Compound & Symmetry & System & Functional & Result & observed \\
\hline
CsMgCl3 & R-3m & - & r²SCAN+rVV10 & STH binding energy 0.78 eV; ε$_{STH}$ − ε$_{VBM}$ 2.43 eV & - \\
hexagonal LaNiAl & #189 & - & r2SCAN & total magnetic moment per atom 0.0 Bohr magnetons per atom & - \\
PbBr2 & P-3m1 & - & DD-RSH-CAM with spin-orbit coupling & calculated E$_{gap}$ 3.5 eV & PbBr2 (Pnma): band gap 4.1 eV (8 K, two-photon excitation spectroscopy) \\
GaAs, doped with 10^16.4 cm⁻³ Be, grown at 500 °C with anion share 0.5 and 10^−1 bar of hydrogen, annealed at 400 °C & - & - & HSE (33% exact exchange) defect energies in mass action & log10 p (cm^-3) 16.39; dopant supersaturation -0.880 eV & - \\
RuO2 & P42/mnm & (110) surface & PBE & work function Φ 5.4 eV & RuO2 (P42/mnm): work function 4.9 eV \\
Zn-MOF-74 with Ni substituted at 1 of the six metal sites and H on the linker rings & - & - & the DFT code (rVV10) & PH$_{3}$ binding energy (BE) 89.4 kJ mol⁻¹; CO$_{2}$ binding energy (BE) 43.4 kJ mol⁻¹; maximum inscribed sphere diameter 11.5 angstrom; pore limiting diameter 11 angstrom & - \\
cubic Ir$_{2}$AlSi$_{3}$ & #224 & - & r2SCAN & D$_{calc}$ 8.88 g/cm^3; atomization energy per atom 5.94 eV atom⁻¹; DOS at the Fermi level 0.24 per eV per atom & - \\
monoclinic pertechnetyl fluoride & #4 & - & r²SCAN+rVV10 & total magnetic moment per atom 0.0 Bohr magnetons per atom & - \\
Ta3Nb2As4 & Cm & - & r2SCAN & total magnetic moment per atom 0.0 Bohr magnetons per atom & - \\
tetragonal KZrRh$_{5}$As$_{2}$ & #123 & (001)-oriented surface & PBE & surface energy per unit area 0.3 J/m2 & - \\
La2RhIr & Fm-3m & no spin & r²SCAN+rVV10 & formation energy from the elements -0.6 eV atom⁻¹ & - \\
Li3AgTe2 & Ia-3 & - & HSE06 & calculated smallest direct gap 2.64 eV & - \\
tetragonal AcNiGe & #129 & (001)-oriented surface, without spin polarization & r²SCAN+rVV10 & surface energy per unit area 0.5 J/m2 & - \\
ThCr2Si2-type BaRu2As2 & I4/mmm & no spin & r2SCAN & D$_{calc}$ 7.57 g/cm^3; atomization energy per atom 4.89 eV atom⁻¹; DOS at the Fermi level 0.34 per eV per atom & - \\
cubic Ca$_{3}$Al$_{2}$Si$_{3}$O$_{12}$ & #230 & gap: HSE06, wavelength: 589, thickness: 500 & r²SCAN+rVV10 with independent particles and HSE06's gap, at 589 nm & n at 589 nm (for ħω < direct E$_{g}$) 1.72; Δn at 589 nm (for hν < direct E$_{g}$) 0.000 & - \\
CaBe2Ge2-type Ni2NdAs2 & - & - & LDA & average volume per atom 16 Å^3/atom & volume 16.15 Å³/atom (diffraction) \\